Simulation summary

According to rVV10, the (110) surface plane of Cs2PdPt2Se4 [No. 69] (11.4 Å thick film) has a work function of 4.16 eV.

At the PBE level, the (110) surface plane of HfCu [No. 221] (6.8 Å thick film) shows a work function of 4.02 eV.

At the PBEsol level, the (10-11) surface plane of AuInSn [No. 166] (8.0 Å thick film) shows a work function of 4.20 eV.

According to PBEsol, a Ga dopant on a Sn site in a sheet of ZrSnS4 (16.7% Ga substitution) has a work function of 6.69 eV.

At the PBE level, a Si dopant on a Ga site in a sheet of GaSe (1-in-18 replacement) (remark: doubtful) shows a work function of 3.81 eV.

According to PBEsol, a (001) surface slab of AuGa (ca. 13 Å thick, outermost gallium exchanged for zinc) has a work function of 4.31 eV.

According to AM05, the (111) surface plane of L12-ordered Au3Ag (4.7 Å thick film) (remark: doubtful) has a work function of 5.35 eV.

According to TPSS, a Zn dopant on a Bi site in a sheet of Bi2Te3 (25% Zn substitution) (remark: doubtful) has a work function of 5.50 eV.

At the r²SCAN level, the (010) surface plane of Ni2GeSi [No. 26] (5.6 Å thick film) shows a work function of 4.39 eV.

Measurements on TaS2 (P63/mmc) find a work function of 5.6 eV. At the rSCAN level, a sheet of TaS2 [R-3m] (1 layer) shows a work function of 5.19 eV.

Experiment gives NbSe2 (P63/mmc) a work function of 5.9 eV. According to LDA+SOC, a sheet of 4H-NbSe2 [P-6m2] (4 layers) has a work function of 5.86 eV.

At the PBE level, a (0001) surface slab of VSi2 (ca. 11 Å thick, outermost vanadium exchanged for molybdenum) (remark: doubtful) shows a work function of 4.27 eV.

According to revPBE, a (001) surface slab of NbH (ca. 8 Å thick, outermost hydrogen exchanged for bromine) has a work function of 3.62 eV.

According to r²SCAN, the (100) surface plane of epsilon-Cu3Sn [No. 59] (6.4 Å thick film) has a work function of 4.68 eV.

According to LDA, an ultrathin sheet of TaSnS4 [No. 10] (layer count 2) has a work function of 5.81 eV.

At the r²SCAN level, the (100) surface of WGeSi [I4mm] (6.5 Å film) shows a work function of 4.93 eV.

At the PBEsol level, the (100) surface plane of IrCu5 [No. 12] (6.3 Å thick film) shows a work function of 5.15 eV.

At the PBE level, the (11-20) surface plane of VBC [No. 187] (4.1 Å thick film) shows a work function of 5.17 eV.

According to PW91, the (11-20) surface plane of RuIr [No. 166] (8.1 Å thick film) has a work function of 4.35 eV.

According to r²SCAN, the (010) surface plane of HfTa2ZrNbC5 [No. 44] (9.0 Å thick film) has a work function of 3.44 eV.

According to PBE, the (101) surface plane of LaMn2Si2 [No. 139] (11.3 Å thick film) has a work function of 4.56 eV.

According to r2SCAN+rVV10, an ultrathin sheet of NbSn3S8 [No. 164] (layer count 2) (remark: doubtful: the cells may differ in a second way, such as a distortion that only some of them made, so their differences needn't come from the stated change) has a work function of 5.86 eV.

According to LDA, the (001) surface plane of Ni3Ga2Sn2 [No. 12] (4.9 Å thick film) has a work function of 4.52 eV.

At the PBEsol level, the (11-20) surface plane of HfMoN2 [No. 187] (9.1 Å thick film) shows a work function of 2.98 eV.

According to PBE+D3(BJ), an ultrathin sheet of In2GaS4 [No. 156] (layer count 2) (remark: doubtful) has a work function of 4.14 eV.

According to r²SCAN, the (110) surface of TiVGe4 [F222] (4.2 Å film) has a work function of 4.53 eV.

According to rev-vdW-DF2, an ultrathin sheet of MoAsBr [No. 160] (layer count 4) (remark: doubtful) has a work function of 5.95 eV.

In experiments on the (111) surface of Ni (Fm-3m), the work function is 5.22 eV (fcc, single crystal, (111) face, thermionic emission). According to PBEsol, the (111) surface plane of Ni (4.0 Å thick film) has a work function of 5.20 eV.

At the PBE level, the (010) surface plane of W2SiGe3 [No. 38] (4.7 Å thick film) shows a work function of 4.74 eV.

As measured, WSi2 (I4/mmm) has a work function of 4.7 eV (300 K). At the r2SCAN+SOC level, the (001) surface of tetragonal WSi2 [I4/mmm] (7.8 Å film) shows a work function of 4.62 eV.

According to PBE, the (11-20) surface plane of Sr2N [No. 166] (3.8 Å thick film) has a work function of 1.56 eV.

According to PBE, the (11-20) surface plane of TlIn [No. 166] (10.4 Å thick film) has a work function of 3.61 eV.